{"formula": "ordered Ga₀.₂₅In₀.₇₅As", "sg": "R3m", "case": "(112̄0) surface plane, film thickness 6.5 Å", "xc": "MACE-MPA-0 (machine-learned potential)", "surface energy σ [J/m2]": 0.48}
{"formula": "ordered CdS₀.₂₅Se₀.₇₅", "sg": "Cm", "case": "(010) surface plane, film thickness 8.7 Å", "xc": "DFT-PBE", "surface energy σ [J/m2]": 0.24}
{"formula": "aluminium antimonide (AlSb)", "sg": "P3m1", "case": "substitutional germanium on the aluminum site (GeAl), on 1 of 18 sublattice sites", "xc": "PET-OMat-S (machine-learned potential)", "energy of substitution [eV]": 0.84}
{"formula": "PtAl", "sg": "P4/mmm", "case": "(110) surface plane, film thickness 13.7 Å", "xc": "DFT (LDA)", "workfunction [eV]": 5.00}
{"formula": "MoGeSi", "sg": "I4mm", "case": "neutral germanium on the silicon site (GeSi), 27-atom cell, μ_i = μ_i(pure element)", "xc": "DFT-PBEsol", "formation energy [eV]": 0.53}
{"formula": "ScVSi4", "case": "(110) film, about 8 Å thick (on the ordered crystal's own axes), with Y for the outermost Sc", "xc": "DFT-r2SCAN", "remark": "doubtful: the cells may differ in a second way, such as a distortion that only some of them made, so their differences needn't come from the stated change", "magnetic moment [μB/atom]": 0.22}
{"formula": "W₂MoO₉", "sg": "P3̄m1", "xc": "HSEsol", "theoretical band gap [eV]": 1.27}
{"formula": "In3GaTe2Se2", "sg": "P3m1", "case": "neutral In vacancy (site 1 of 3), 32-atom cell, from the pure elements", "xc": "SevenNet-l3i5+D3(BJ) (machine-learned potential)", "formation energy [eV]": 1.73}
{"formula": "MgZn2Te3", "sg": "Imm2", "case": "In substituting for Zn, 1 in 10", "xc": "WC", "theoretical maximum bandgap in the neighbourhood of the Fermi energy [eV]": 1.332, "theoretical electronic gap between occupied and empty levels [eV]": 0.000}
{"formula": "ScCdInO₄", "sg": "R3m", "case": "neutral cadmium vacancy defect (VCd), 28-atom cell, μ_i = μ_i(pure element)", "xc": "DFT-PBEsol", "formation energy [eV]": 5.34}
{"formula": "dimolybdenum nitride (Mo₂N)", "sg": "R3̄m", "case": "(101̄1) surface plane, film thickness 7.3 Å", "xc": "DFT (LDA)", "workfunction [eV]": 4.27, "experiment": "Mo2N (phase not stated): work function = 5.33 eV"}
{"formula": "ilmenite-type LiNbO3", "sg": "R-3", "case": "neutral Nb interstitial, 40-atom cell", "xc": "DFT-PBE", "largest host-atom relaxation distance [Å]": 0.533}
{"formula": "CsKO", "sg": "F4̄3m", "case": "neutral potassium vacancy defect (VK), 48-atom cell, μ_i = μ_i(pure element)", "xc": "DFT (LDA)", "formation energy [eV]": 1.07}
{"formula": "CsCl-type BeNi", "case": "(110) surface plane, film thickness 3.7 Å", "xc": "SevenNet-0 (machine-learned potential)", "surface energy σ [J/m2]": 2.24}
{"formula": "thortveitite-type magnesium diarsenate", "case": "(110) surface plane, film thickness 10.3 Å", "xc": "DFT-PBE", "remark": "doubtful: the cells may differ in a second way, such as a distortion that only some of them made, so their differences needn't come from the stated change", "electron affinity χ [eV]": 4.50}
{"formula": "ordered Mg₀.₂₅Zn₀.₇₅O", "sg": "P3m1", "case": "neutral zinc on the magnesium site (ZnMg), supercell of 32 atoms", "xc": "DFT-r2SCAN", "mean outward relaxation of the nearest neighbours around the defect [Å]": 0.013, "largest host-atom relaxation distance [Å]": 0.021}
{"formula": "MnFeCo3Ni3", "sg": "P-4m2", "case": "Cu substituting for Co (next to 4 Co, 4 Fe and 4 Ni), 16.7% Cu", "xc": "DFT (LDA)", "density of states N(E) averaged over approximately E_F ± 0.4 eV [states/eV per atom]": 1.158, "spin polarisation near the Fermi level [%]": -10.61, "total magnetic moment per cell [μB]": 21.2, "maximum site-projected spin moment [μB]": 2.658}
{"formula": "NbWSe₂Te₂", "sg": "P3m1", "xc": "rev-vdW-DF2", "lattice parameter a [Å]": 3.488, "c lattice constant [Å]": 13.41}
{"formula": "R-diniobium pentoxide", "xc": "DFT-PBEsol", "average volume per atom [Å^3/atom]": 13.8, "experiment": "volume = 14.64 Å³/atom (diffraction)"}
{"formula": "ordered Li₃Cd₀.₅Zn₀.₅", "sg": "R3̄m", "xc": "DFT-PBEsol", "lattice parameter a [Å]": 4.561, "c lattice constant [Å]": 22.35}
{"formula": "ordered Mg₀.₂Hg₀.₂Zn₀.₆S", "sg": "Cm", "case": "neutral zinc vacancy defect (VZn) (site 3 of 3), supercell of 30 atoms", "xc": "DFT-PBEsol", "remark": "doubtful: the moment doesn't fit the electron count, so bands are partly filled on this k-mesh", "total magnetic moment per cell [μB]": 0.895, "maximum site-projected spin moment [μB]": 0.146}
{"formula": "LaY₂Se₃", "sg": "Immm", "xc": "DFT-PBEsol", "theoretical band gap [eV]": 0.00}
{"formula": "hafnium(IV) sulfide (HfS₂)", "case": "neutral sulfur vacancy defect (VS) in a sheet, supercell of 36 atoms", "xc": "DFT-PBE", "distance between the outermost atomic planes [Å]": 3.116, "mean outward relaxation of the nearest neighbours around the defect [Å]": 0.394, "largest host-atom relaxation distance [Å]": 0.394}
{"formula": "CrB-type YGe", "case": "(010) surface plane, film thickness 10.8 Å", "xc": "PET-MAD-S 1.6 (machine-learned potential)", "surface energy σ [J/m2]": 1.04}
{"formula": "ordered Sc₀.₅Al₀.₅N", "sg": "R3̄m", "case": "(112̄0) surface plane, film thickness 4.6 Å", "xc": "DFT-PBE", "mean nearest-neighbour (NN) spacing [Å]": 2.070, "film thickness t from the outermost nuclear positions [Å]": 3.132, "shortest interatomic contact [Å]": 1.973}
{"formula": "rhodium monosilicide (RhSi)", "sg": "P2₁/c", "case": "(001) surface plane, film thickness 7.7 Å", "xc": "DFT-PBE", "workfunction [eV]": 4.60}
{"formula": "PtPdGe₂", "sg": "Pmn2₁", "case": "(100) surface plane, film thickness 7.3 Å", "xc": "DFT-r2SCAN", "density of states N(E) averaged over approximately E_F ± 0.2 eV [states/eV per atom]": 0.413}
{"formula": "lithium metahafnate (Li₂HfO₃)", "sg": "C2/m", "case": "(100) surface plane, film thickness 14.0 Å", "xc": "DFT (LDA)", "theoretical band gap [eV]": 4.16}
{"formula": "NbW2Mo", "sg": "Pmmm", "xc": "DFT-PBE", "density of states N(E) averaged over approximately E_F ± 0.4 eV [states/eV per atom]": 0.465}
{"formula": "TiCrSb₂", "sg": "P3̄m1", "case": "(101̄0) surface plane, film thickness 3.5 Å", "xc": "DFT-PBEsol", "remark": "doubtful", "magnetic moment [μB/atom]": 0.59}
{"formula": "Lu₄S₅O", "sg": "C2", "xc": "MACE-MPA-0+D3(BJ) (machine-learned potential)", "isotropic aggregate V_S [km/s]": 2.072, "Debye temperature derived from elastic moduli [K]": 251.2}
{"formula": "H₃OF", "sg": "Pnma", "case": "sheet, 2L", "xc": "HSE06@PBE", "theoretical band gap [eV]": 9.12}